Computed values

According to HSE06+D3, HgGaCl4 (P-1) (uniaxially strained by -1.2% along [100]) has a mean atomic volume of 29.2 Å^3/atom.
At the OFR2 level, Cs2HfClBr5 (I4mm) shows a formation energy per atom of -2.01 eV atom⁻¹.
At the PBEsol+U level, LaGdNi4Ga2 (P-6m2) (at 12 GPa) shows a density of states N(E) averaged over approximately EF ± 0.2 eV of 0.529 states/eV per atom, a spin polarisation in the vicinity of the Fermi level of 3.19 % and a largest atomic spin magnetic moment of 6.913 μB.
At the N12 level, Ni6CuGe (P-6m2) shows a magnetization M of 0.14 μB/atom.
According to HSE06, Rb2NaZnF6 (Fm-3m) has a calculated energy gap of 0.00 eV.
At the r2SCAN level, CoNiSn2 (P21/m) shows a density of states N(E) averaged over approximately EF ± 0.2 eV of 0.586 states/eV per atom.
According to r2SCAN, orthorhombic MnAl6 (uniaxially strained by -2.25% along [001], zero transverse strain) has a density of states N(E) averaged over approximately EF ± 0.4 eV of 0.311 states/eV per atom, a strain energy of 4.631 meV/atom and a longitudinal stress in uniaxial tension (+) or compression (−) of -4.575 GPa.
At the EV93 level, PtCo2CuRuAl5 (Cm) shows a density of states N(E) averaged over approximately EF ± 0.2 eV of 0.598 states/eV per atom.
According to MS0, Sc2InS (R-3m) (remark: doubtful: it includes the strain energy of another functional's geometry) has a formation energy per atom of -1.25 eV atom⁻¹.
In experiments on Ca3SiO (Pnma), the band gap is 0.87 eV (powder, diffuse reflectance). According to HSE06, Ca3SiO (Pm-3m) has a calculated energy gap of 0.52 eV.
At the PBEsol level, BaPdO3 (P63mc) shows an elastic tensor component C33 of 197.8 GPa, an elastic tensor component C44 of 12.02 GPa, a Poisson's ratio (Hill) of 0.322, an aggregate compressional wave velocity VP of 4.054 km/s, a vt (polycrystal) of 2.078 km/s and a Debye temperature (elastic) of 282.3 K.
According to r2SCAN, Fe3Co4Si (I41/amd) has a magnetization M of 1.95 μB/atom.
At the LAK level, Ni8CuAu3 (P-6m2) shows a magnetization M of 0.51 μB/atom.
According to rVV10, C3H5N9 (P-1) (remark: doubtful) has a harmonic mean of the directional hole effective masses of 5.439 m_0.
At the PBEsol level, SrLa2RuO6 (R-3) (remark: doubtful: the gap is so narrow that the bands may be inverted) shows a harmonic mean of the directional hole effective masses of 5.432 m_0.
According to HSE06, PdGeF6 (R-3m) has a conduction-band effective mass of 1.10 m_0.
Experimentally, InS (Pnnm) has a smallest direct gap of 2.58 eV (orthorhombic, single crystal, 10 K, optical absorption). According to r2SCANh, indium monosulfide (InS) (Pnnm) has a calculated smallest direct gap of 2.670 eV and an optical transition energy (median) of 5.301 eV.
Experimentally, C4HN5 (P21/c) has a volume of 12.72 Å³/atom (200 K, diffraction). At the PET-OMAD-S+D3(BJ) (machine-learned potential) level, C4HN5 (P2_1/c) shows a mean atomic volume of 12.0 Å^3/atom.
According to DD-RSH-CAM, PF3 (Ama2) has an E_onset (α = 10 μm⁻¹) of 11.27 eV, a reflectivity at 589 nm of 2.089 %, a refractive index n (λ = 589 nm) of 1.338, an extinction coefficient at 589 nm of 0.000, a refractive index n (λ = 193 nm) of 1.389 and an extinction coefficient at 193 nm of 0.000.
According to HSE06, SrSbO3 (C2/m) has a formation energy per atom of -2.06 eV atom⁻¹.
At the r2SCAN level, Sc2S2Te (Immm) (biaxially strained by +1.5% in the (001) plane) shows a mean atomic volume of 25.7 Å^3/atom.
In the lab, unstrained MoGe2 (phase not stated) shows a band gap of 0 eV (metallic, no gap). At the rSCAN level, C11b molybdenum digermanide (uniaxially strained by +1.6% along [110], zero transverse strain) shows a calculated energy gap of 0.00 eV.
At the r2SCAN level, lutetium sulfide (Lu2S3) (Fddd) (remark: doubtful) shows an extinction coefficient at 193 nm of 1.465.
According to r2SCAN+SOC, Zn2InSn2 (I4/mmm) has a density of states N(E) averaged over approximately EF ± 0.2 eV of 0.348 states/eV per atom.